{"compound": "rock-salt rubidium fluoride", "method": "r2SCAN0", "electronic part of the relative permittivity (εel)": 1.97, "experiment": "electronic permittivity = 1.9 (NaCl type, infrared reflectivity oscillator fit)"}
{"compound": "scheelite calcium tungstate", "method": "PBE0", "electronic part of the relative permittivity (εel)": 3.39, "experiment": "electronic permittivity = 3.4 (in the basal plane)"}
{"compound": "Ba3MgSb2O9", "space_group": "P63/mmc", "method": "DFT-PBE", "electronic part of the relative permittivity (εel)": 4.00}
{"compound": "NaBa4Sb3O12", "space_group": "Im-3m", "method": "r2SCANh", "electronic part of the relative permittivity (εel)": 3.81}
{"compound": "Cr2O3", "space_group": "R-3c", "method": "PBEsol+U", "remark": "on the crystal relaxed again in that", "electronic part of the relative permittivity (εel)": 6.44, "experiment": "electronic permittivity = 6.5 (square of refractive index)"}
{"compound": "rock-salt MgS", "space_group": "Fm-3m", "method": "revPBE", "electronic part of the relative permittivity (εel)": 5.33, "experiment": "electronic permittivity = 5.11 (rock-salt)"}
{"compound": "LiI", "space_group": "Fm-3m", "method": "RPBE", "electronic part of the relative permittivity (εel)": 3.90, "experiment": "electronic permittivity = 3.8 (tabulated)"}
{"compound": "6H-Ba3ZnSb2O9", "method": "DFT-PBE", "electronic part of the relative permittivity (εel)": 4.37}
{"compound": "scheelite-type europium(II) tungstate", "method": "PBEsol+U", "remark": "on the crystal relaxed again in that", "electronic part of the relative permittivity (εel)": 3.91, "experiment": "electronic permittivity = 3.24 (scheelite type)"}
{"compound": "wolframite-type MnMoO4", "space_group": "P2/c", "system": "on the r2SCAN+D4 structure", "method": "hybrid DFT (HSE06)", "remark": "on the structure from r²SCAN+D4", "electronic part of the relative permittivity (εel)": 6.30}
{"compound": "Ag6Mo10O33", "space_group": "P-1", "method": "PBE+U", "remark": "it relaxed far from the starting structure", "electronic part of the relative permittivity (εel)": 4.85}
{"compound": "cubic strontium titanate", "method": "PBE0", "electronic part of the relative permittivity (εel)": 5.03, "experiment": "electronic permittivity = 6.1 (from refractive index squared)"}
{"compound": "CaTa2O6", "space_group": "Pnma", "method": "hybrid DFT (HSE06)", "electronic part of the relative permittivity (εel)": 4.24}
{"compound": "β-GaS", "space_group": "P63/mmc", "system": "on the r2SCAN+rVV10 structure", "method": "r2SCAN+rVV10 with independent particles and r2SCAN+rVV10's gap", "electronic part of the relative permittivity (εel)": 6.62, "experiment": "electronic permittivity = 7.2 (in the basal plane, at 295 K, by far-infrared transmission, on a single crystal)"}
{"compound": "rock-salt rubidium iodide", "system": "geometry: r2SCAN-rVV10", "method": "r2SCAN with spin-orbit coupling, by independent particles and with the shift to HSE06's gap", "electronic part of the relative permittivity (εel)": 2.88, "experiment": "electronic permittivity = 2.58 (290 K)"}
{"compound": "ilmenite-type nickel titanate", "method": "hybrid DFT (HSE06)", "electronic part of the relative permittivity (εel)": 5.08}
{"compound": "CsCl-type thallium chloride", "system": "geometry: r2SCAN-rVV10", "method": "r2SCAN with spin-orbit coupling, by independent particles and with the shift to HSE06's gap", "electronic part of the relative permittivity (εel)": 5.41, "experiment": "electronic permittivity = 4.76 (293 K)"}
{"compound": "3C-silicon carbide", "space_group": "F-43m", "system": "r2SCAN-optimized structure", "method": "hybrid DFT (HSE06)", "remark": "on the structure from r²SCAN", "electronic part of the relative permittivity (εel)": 6.39, "experiment": "electronic permittivity = 6.52 (3C, index squared extrapolated to zero photon energy, refractive index extrapolation)"}
{"compound": "rutile zinc fluoride", "method": "DFT-PBE", "electronic part of the relative permittivity (εel)": 2.57}
{"compound": "olivine-type lithium magnesium phosphate", "method": "revPBE", "electronic part of the relative permittivity (εel)": 2.65}
{"compound": "Mn4Nb2O9", "space_group": "P-3c1", "method": "PBE0", "electronic part of the relative permittivity (εel)": 4.53}
{"compound": "wulfenite (lead molybdate)", "method": "r2SCAN0", "electronic part of the relative permittivity (εel)": 4.43}
{"compound": "BaMgF4", "space_group": "Cmc21", "method": "DFT (r2SCAN)", "electronic part of the relative permittivity (εel)": 2.23}
{"compound": "Ba5Ta4O15", "space_group": "P-3m1", "system": "on the r2SCAN structure", "method": "r2SCAN with independent particles and HSE06's gap", "electronic part of the relative permittivity (εel)": 4.26}
{"compound": "B1 calcium selenide", "method": "DFT-PBE", "electronic part of the relative permittivity (εel)": 5.62, "experiment": "electronic permittivity = 5.04 (rock-salt)"}
{"compound": "rock-salt sodium fluoride", "method": "revPBE", "electronic part of the relative permittivity (εel)": 1.82, "experiment": "electronic permittivity = 1.74"}
{"compound": "C", "space_group": "Fd-3m", "method": "HSE06+D3", "electronic part of the relative permittivity (εel)": 5.56, "experiment": "electronic permittivity = 5.5 (diamond, 300 K)"}
{"compound": "ZnTe", "space_group": "F-43m", "system": "on the r2SCAN+rVV10 structure", "method": "r2SCAN with spin-orbit coupling", "remark": "by independent particles and with the shift to HSE06's gap", "electronic part of the relative permittivity (εel)": 7.45, "experiment": "electronic permittivity = 7.28 (300 K)"}
{"compound": "lithium hydride", "space_group": "Fm-3m", "method": "B3LYP", "electronic part of the relative permittivity (εel)": 3.68, "experiment": "electronic permittivity = 3.61"}
{"compound": "SrGa2O4", "space_group": "P21/c", "method": "revPBE+D3", "electronic part of the relative permittivity (εel)": 3.39}
{"compound": "beta-magnesium silicide", "method": "DFT-PBEsol", "electronic part of the relative permittivity (εel)": 15.5, "experiment": "electronic permittivity = 13.3"}
{"compound": "rhombohedral KIO3", "space_group": "R3m", "method": "revPBE", "remark": "it relaxed far from the starting structure", "electronic part of the relative permittivity (εel)": 2.89}